Calculated properties

We ran HSE06 on PbSn2ZnSeS3 (space group Cm) and found that its atomic volume is 26.3 A^3/atom.
When In2GaAsBi2 (space group Cm) is calculated with r2SCAN, the atomic volume is 26.5 A^3/atom.
When BaPtZn3 (space group I4mm) is calculated with PET-OMAD-S (machine-learned potential), the atomic volume is 20.7 A^3/atom.
We ran PBEsol on CsNaMoCl6 (space group P312) (+2.4% biaxial strain in the (0001) plane) and found that its atomic volume is 33.8 A^3/atom.
We ran r2SCAN on Zn6ZrO8 (space group Fm-3m) and found that its atomic volume is 10.7 A^3/atom.
When Ba3Sc4O9 (space group R-3) (+3% biaxial strain in the (11-20) plane) is calculated with r2SCAN+rVV10, the atomic volume is 14.9 A^3/atom.
When Sn3GeSi6 (space group R3m) is calculated with rev-vdW-DF2, the atomic volume is 25.3 A^3/atom.
We ran r2SCAN on BeHg2Zn2Se5 (space group I-4m2) (-2.4% uniaxial strain along [100]) and found that its atomic volume is 23.7 A^3/atom.
We ran GFN1-xTB (tight binding) on B3 BeSe and found that its atomic volume is 17.0 A^3/atom.
We ran PET-OMat-S (machine-learned potential) on NaCaLuH6 (space group P-6) (at 2.5 GPa) and found that its atomic volume is 10.4 A^3/atom.
When Au2CdSnS4 (space group I-42m) is calculated with PBEsol+D3(BJ), the atomic volume is 23.0 A^3/atom.
We ran r2SCAN on TiMo2VSi4 (space group Pmm2) and found that its atomic volume is 14.1 A^3/atom.
When K2InH5 (space group P4/mmm) is calculated with PBEsol, the atomic volume is 17.2 A^3/atom.
We ran r2SCAN+SOC on SnGe2Si5 (space group R3m) and found that its atomic volume is 22.4 A^3/atom.
When GePbCSn (space group Cc) (at 5 GPa) is calculated with PET-OMAD-S (machine-learned potential), the atomic volume is 21.3 A^3/atom.
When AgCuCdSiTe4 (space group I-4) (-1% biaxial strain in the (110) plane) is calculated with PBEsol, the atomic volume is 28.5 A^3/atom.
We ran vdW-DF2 on Sc2CuGa3 (space group P3m1) and found that its atomic volume is 18.9 A^3/atom.
When Ba4N2HBr (space group R-3m) (+1.5% biaxial strain in the (0001) plane) is calculated with r2SCAN, the atomic volume is 27.2 A^3/atom.
We ran HISS on Y2RuSi (space group Amm2) and found that its atomic volume is 21.7 A^3/atom.
When SnGe (space group P-3m1) (+1.6% biaxial strain in the (0001) plane) is calculated with GFN1-xTB (tight binding), the atomic volume is 29.2 A^3/atom.
We ran BLYP on YCuS2 (space group Cm) and found that its atomic volume is 22.0 A^3/atom. As measured, YCuS2 (Pnma) has a volume of 21.06 Å³/atom (diffraction).
We ran r2SCAN on In5NP4 (space group R3m) (+1.5% uniaxial strain along [0001]) and found that its atomic volume is 23.8 A^3/atom.
When Sn3SeTe2 (space group P-3m1) is calculated with r2SCAN, the atomic volume is 30.5 A^3/atom.
When Sn3GeS2Se6 (space group P3m1) (+1.2% uniaxial strain along [1-100]) is calculated with SevenNet-0+D3(BJ) (machine-learned potential), the atomic volume is 24.1 A^3/atom.
We ran MACE-MPA-0 (machine-learned potential) on Sr2Sb2O2S3 (space group C2/m) (-2.4% biaxial strain in the (001) plane) and found that its atomic volume is 21.8 A^3/atom.
When Hf2Ru (space group P4/mmm) is calculated with PBEsol, the atomic volume is 18.1 A^3/atom.
We ran PET-OMAD-S (machine-learned potential) on MgHg2ZnS4 (space group R3m) and found that its atomic volume is 23.0 A^3/atom.
We ran HSE06 on Tl2YbCl4 (space group I4/mmm) and found that its atomic volume is 33.8 A^3/atom.
When TiNiCo4 (space group F-43m) is calculated with r2SCAN (remark: doubtful), the atomic volume is 11.8 A^3/atom.
When Y2Rh6BC (space group Fm-3m) is calculated with PBEsol, the atomic volume is 14.2 A^3/atom.
When NbVFe (space group Imma) is calculated with r2SCAN, the atomic volume is 13.7 A^3/atom.
We ran BLYP on ZnY2GeO6 (space group R-3) and found that its atomic volume is 12.3 A^3/atom.